Crystal & Symmetry & System & measured & Method & Remark & Result \\
\hline
Ba3Pt2Zn2As4 & No. 164 & - & - & r2SCAN+rVV10 & - & width of the hyperbolic range of photon energy 0.41 eV; chroma C* 6; lightness L* 65; redness a* 3; yellowness b* 5; least plasma energy over polarisations 0.27 eV \\
TaOF3 (tantalum oxide trifluoride) & No. 63 & - & - & HSE & - & volume 17.5 Å³ per atom \\
PtSnS & No. 146 & - & - & G0W0@r2SCAN (with r2SCAN's spin-orbit coupling added) & - & calculated least direct gap by G0W0 with spin-orbit coupling 1.57 eV; calculated excess of the least direct gap over the band gap by G0W0 with spin-orbit coupling 0.32 eV \\
La5DyAl2 & No. 38 & - & - & r²SCAN & - & volume 30.2 Å³ per atom \\
MoIrP & No. 62 & - & - & r²SCAN & - & energy of formation -0.55 eV per atom \\
Cs2BaSnTe4 & No. 121 & - & - & DD-r2SCANH with spin-orbit coupling & - & calculated band gap 2.12 eV \\
LaCuP2 & No. 129 & - & - & r2SCAN+rVV10 & - & volume 18.8 Å³ per atom \\
Ga4P3HS & Pmn21 & - & - & r2SCAN+D4 & - & energy of formation -0.48 eV per atom \\
TlScTe2 & No. 166 & - & - & HSE & - & calculated band gap 0.53 eV \\
BaNb2O6 (barium metaniobate) & No. 60 & gap: G0W0 & - & the Bethe-Salpeter equation (on r2SCAN's bands, from G0W0's gap) & - & calculated photon energy of the first bright exciton (counted from G0W0's gap) 4.69 eV \\
Ni3S8 & No. 148 & - & - & r²SCAN & - & energy of formation -0.30 eV per atom \\
Y3Th2CoC2 & No. 47 & - & - & PBEsol, Reuss's bound at 300 K & - & Reuss bulk modulus at 300 K by PBEsol 68 GPa \\
LaGaGeI & No. 166 & temperature: 300 & - & Boltzmann equation in r2SCAN+D4 & - & mean lattice thermal conductivity at 300 K by the Boltzmann equation in r2SCAN 4.39 W/(m K) \\
Y4MgCo6Ge6 & No. 229 & - & - & r²SCAN & the magnetic order is undecided & net moment 0.00 μB per atom \\
LiSrGa3 & R-3m & - & - & r²SCAN & - & density 4.68 g/cm³; energy above competing phases 1 meV/atom; cohesive energy 2.88 eV/atom; states at Fermi level 0.29 per eV per atom \\
NaCa2Sn2Bi & No. 99 & spin-paired calculation & - & r²SCAN & - & density 5.39 g/cm³; cohesive energy 2.91 eV/atom; states at Fermi level 0.309 per eV per atom \\
KNi2S3 & No. 164 & - & - & r²SCAN & - & density 3.40 g/cm³; energy above competing phases 17 meV/atom; cohesive energy 3.91 eV/atom \\
SiHBr & No. 62 & - & - & r2SCAN+rVV10 & - & net moment 0.00 μB per atom \\
FrGeCl3 & No. 36 & - & - & r2SCAN+rVV10 & - & density 4.25 g/cm³; energy above competing phases -43 meV/atom \\
YSeF & P-6m2 & temperature: 300, bands: hse06, carriers: holes, doping: 19 & - & AMSET (r2SCAN's bands fitted to HSE06's, with spin-orbit coupling) & - & Seebeck coefficient with 10¹⁹ holes per cm³ at 300 K by AMSET 233 μV/K; peak power factor with holes at 300 K by AMSET 5.8 μW/(cm K²); peak figure of merit with holes at 300 K for an assumed lattice 0.13 \\
ZrBr3 & P63/mcm & - & density 4.52 g/cm³ (hexagonal) & r2SCAN+rVV10 & - & density 4.49 g/cm³; energy above competing phases -30 meV/atom \\
CaBe2Ge2-type LaNi2As2 & - & - & - & r²SCAN & - & net moment 0.00 μB per atom \\
Ti2AlB2 & No. 166 & - & - & r²SCAN & - & net moment 0.00 μB per atom \\
Tl2(BH4)Br & R3m & - & - & r2SCAN+rVV10 & - & net moment 0.00 μB per atom \\
Ba2S3 & No. 72 & - & - & r2SCAN+rVV10 & - & net moment 0.00 μB per atom \\
cubic zirconium pyrovanadate & No. 205 & - & highest zone-centre phonon 1023 cm⁻¹ (powder, 295 K, Raman) & HSE & without LO-TO splitting & top optical phonon 1072 cm⁻¹ \\
RuAsP & No. 31 & - & - & r2SCAN, of the electrons alone, at long wavelengths & - & birefringence 0.578; refractive index 4.322 \\
Na3Mg(CO3)2Cl & Fd-3 & - & volume 13.39 Å³/atom (diffraction) & r²SCAN & - & volume 13.2 Å³ per atom \\
KNa4I4Cl & No. 87 & - & - & r2SCAN, of the electrons alone, at long wavelengths & - & birefringence 0.006; refractive index 1.730 \\
ScFeC2 & No. 129 & - & - & r²SCAN & - & energy of formation -0.29 eV per atom \\
BaPbSn2O6 & No. 44 & - & - & r2SCAN with spin-orbit coupling & - & spin splitting at the valence edge in r2SCAN 9 meV; spin splitting at the conduction edge in r2SCAN 0.000 meV; Rashba coefficient of the conduction edge in r2SCAN 0.03 eV Å; valley splitting of the valence edge in r2SCAN 9 meV \\
SnO (tin(II) oxide) & No. 202 & - & SnO (P4/nmm): volume 17.48 Å³/atom (diffraction) & r²SCAN & - & volume 33.8 Å³ per atom \\